First-principles data

Q: What does PBE+U give for the (110) face of rutile TiO2 [P42/mnm] (9.7 Å film)?
A: The ionization potential (IP) is 7.40 eV.
Experimentally, it has an ionisation energy of 8 eV ((110) face).

Q: What does PW91 give for the (100) face of beta-Ga2O3 (6.0 Å film)?
A: The ionization potential (IP) is 7.12 eV.

Q: What does PBE+D3(BJ) give for an isolated sheet of rhombohedral BiSbTe3 [R3m] (1 layer)?
A: The ionization potential (IP) is 5.09 eV.

Task: estimate the PBEsol result for the (100) surface of Ga3Al2PSb4 [Imm2] (8.5 Å film).
Answer: ionization potential (IP) 4.66 eV

Task: estimate the PBEsol result for the (010) surface of InAlPAs [Pm] (18.4 Å film).
Answer: ionization potential (IP) 5.21 eV

Q: What does PBE+D3 give for the (110) face of NaCl-type LiH (5.6 Å film)?
A: The ionization potential (IP) is 4.45 eV.

Q: What does r²SCAN give for the (001) face of tetragonal NaReO4 [I41/a] (5.8 Å film)?
A: The ionization potential (IP) is 8.38 eV.

Task: estimate the PBE result for the (10-10) face of wurtzite CuCl [P63mc] (6.6 Å film) (remark: doubtful: the cells may differ in a second way, such as a distortion that only some of them made, so their differences needn't come from the stated change).
Answer: ionization potential (IP) 5.19 eV

Q: What does LDA give for the (11-20) face of rhombohedral BeGePAs [R3m] (3.8 Å film)?
A: The ionization potential (IP) is 5.77 eV.

Task: estimate the PBEsol result for the (110) face of chalcopyrite CuInSe2 [I-42d] (6.1 Å film).
Answer: ionization potential (IP) 5.17 eV
In the lab, CuInSe2 (I-42d) shows an ionisation energy of 5.65 eV (single crystal, (011) face, photoelectron spectroscopy).

Task: estimate the PBE result for the (11-20) surface of Al2NP [P3m1] (3.5 Å film).
Answer: ionization potential (IP) 5.69 eV

Task: estimate the HSE06@PBE result for a (110) film of LiZnP (about 8 Å thick, with Ag for the outermost Li).
Answer: ionization potential (IP) 4.91 eV

Q: What does PBE give for tin at the vanadium position (site 2 of 2) in a sheet of V2MoO8 (1 in 6) (remark: doubtful)?
A: The ionization potential (IP) is 8.43 eV.

Task: estimate the PBE result for a neutral molybdenum-site vacancy in a sheet of ordered W0.5Mo0.5S2 (36-atom cell).
Answer: ionization potential (IP) 5.65 eV

Task: estimate the r2SCAN+D3(BJ) result for a sheet of α-MgCl2 [R-3m] (1 layer).
Answer: ionization potential (IP) 8.62 eV

Task: estimate the LDA result for the (001) face of cubic ZrOS [P213] (11.4 Å film).
Answer: ionization potential (IP) 5.05 eV